DFT results

In experiments on KNbSe2 (P63/mmc), a = 3.48, c = 17.04 Å (diffraction). r²SCAN predicts that hexagonal KNbSe₂ (space group P6₃/mmc) has a lattice parameter a of 3.613 Å, a c-axis lattice parameter of 16.23 Å, a density ρ of 5.246 g/cc and a mean nearest-neighbour (NN) spacing of 2.784 Å.